Computed values

## B2 CoBe
GGA-PBE results
average volume per atom: 8.7 Å3/atom
lab value: volume 8.85 Å³/atom (diffraction)

## Li<sub>3</sub>OF in R3c
r²SCAN results
average volume per atom: 8.9 Å3/atom

## CsCuSe<sub>4</sub> in P2<sub>1</sub>
r²SCAN results
average volume per atom: 31.5 Å3/atom

## ThAsTe in P21/c
GGA-PBE results
average volume per atom: 27.8 Å3/atom

## La<sub>4</sub>O<sub>4</sub>Se<sub>3</sub> in Cm, no spin
r²SCAN+rVV10 results
average volume per atom: 21.0 Å3/atom
lab value: La4O4Se3 (Amm2): volume 21.02 Å³/atom (298 K, diffraction)

## LiPd2H2 in P-3m1
GGA-PBEsol results
average volume per atom: 9.5 Å3/atom

## Fe<sub>3</sub>GeN in I4/mcm
r²SCAN results
average volume per atom: 11.2 Å3/atom

## SnS<sub>2</sub> in P6<sub>3</sub>mc
GGA-PBE results
average volume per atom: 27.7 Å3/atom